First-principles data

[HSE06] Cu2P (copper phosphide), film with its surfaces parallel to the (111) planes, roughly 12 Å in thickness, outermost Cu sites occupied by Ir: computed band gap = 0.00 eV
[r2SCAN+SOC] ordered Hf0.5Zr0.5NbSi (1 0 0) in I4mm, film 5.7 angstroms in thickness: computed band gap = 0.00 eV
[HSE06] Ba3LaAg4 in P4/mmm, (110) surface, 11.1 Å film: computed band gap = 0.00 eV
[HSE06+D3] SbPS in P1: computed band gap = 1.72 eV
[HSE06] ordered Mg2PtIn0.5Al0.5 (11-20) in P-6m2, film 6.7 angstroms in thickness: computed band gap = 0.00 eV
[HSE06] intermetallic Co2Fe3Ni3 in P4mm: computed band gap = 0.00 eV
[LDA] Bi2InSbTe6, film with its surfaces parallel to the (010) planes, thickness ≈ 10 Å, indices referred to the ordered cell: computed band gap = 0.00 eV
[HSE06] SrMgTiPt2 in I-4m2, (100) surface, 4.3 Å film: computed band gap = 0.00 eV
[HSE06] Zr2V2CuAg3Ga8 in Fmm2: computed band gap = 0.00 eV
[HSE06] intermetallic Ba3Sr2Ca in Cmmm: computed band gap = 0.00 eV
[N12-SX] PtSbAs in P213, (001) surface, 6.2 Å film: computed band gap = 0.69 eV
[HISS+SOC] intermetallic HfZrSn (0 0 1) in Pnma, film 13.6 angstroms in thickness: computed band gap = 0.00 eV
[MS1] In2Te in Cmcm: computed band gap = 0.00 eV
[HISS] intermetallic Rh3Cu7 (1 1 0) in C2/m, film 10.5 angstroms in thickness: computed band gap = 0.00 eV
[HSE06] La2Ni3Si2 in C2/m, (110) surface, 10.4 Å film: computed band gap = 0.00 eV
[HSE06] Fr2TlAlF6 (francium thallium aluminum fluoride) in Fm-3m, (1 1 0)-oriented surface, film 12.9 angstroms in thickness: computed band gap = 5.91 eV
[r²SCAN] intermetallic IrPt2 (10-10) in P-3m1, film 16.7 angstroms in thickness: computed band gap = 0.00 eV
[HSE06] Pt4Ag in I4/m: computed band gap = 0.00 eV
[rev-vdW-DF2] ZrSe2 (zirconium selenide) in P-6m2, free-standing 2D crystal, 2-layer-thick film (remark: doubtful: the gap is so narrow that the bands may be crossed or inverted): computed band gap = 0.05 eV [experimental value: ZrSe2 (P-3m1): band gap = 1.1 eV (film, doped, 1 layer, 300 K, ARPES)]
[HSE06] FrLi2P (francium lithium phosphide) in Pmmn: computed band gap = 1.15 eV
[r²SCAN] TiNb3CN3 (11-20) in R3m, film 6.2 angstroms in thickness: computed band gap = 0.00 eV
[AM05] intermetallic TiAgCuAl in F-43m: computed band gap = 0.00 eV
[HSE06] Zn3Sb2 (zinc antimonide) in P-1, (1 0 0)-oriented surface, film 16.9 angstroms in thickness: computed band gap = 0.77 eV
[WC] IrP2 (iridium phosphide) in P21/c: computed band gap = 0.72 eV [experimental value: optical gap = 1.1 eV (arsenopyrite, single crystal, 295 K, contains 0.24 wt% Sn and 0.006 wt% Cu, optical absorption)]
[HISS] NbPtSi (niobium platinum silicide) in Pnma, (0 1 0)-oriented surface, film 3.8 angstroms in thickness: computed band gap = 0.00 eV
[r²SCAN] In4GaPAs4 in Cm: computed band gap = 0.35 eV
[rev-vdW-DF2] TiMo3, (010) film, about 9 Å thick ({110} on the underlying cubic axes), with Ta for the outermost Ti: computed band gap = 0.00 eV
[HSE06] intermetallic Zr4PdAu (1 1 0) in P4/mmm, film 7.0 angstroms in thickness: computed band gap = 0.00 eV
[PBEsol+DMFT] NiGaSi2O6 in R3: computed band gap = 1.58 eV
[HSE06+D3(BJ)] PtTe2 in C2/m, sheet, 1 layer: computed band gap = 1.05 eV [experimental value: PtTe2 (1T monolayer, P-3m1): band gap = 0.51 eV (monolayer, film, scanning tunneling spectroscopy)]
[HSE06] BaSr2Fe2Si4O14 in C2: computed band gap = 3.18 eV
[HSE06] intermetallic UOs2 (10-10) in P63/mmc, film 4.7 angstroms in thickness: computed band gap = 0.00 eV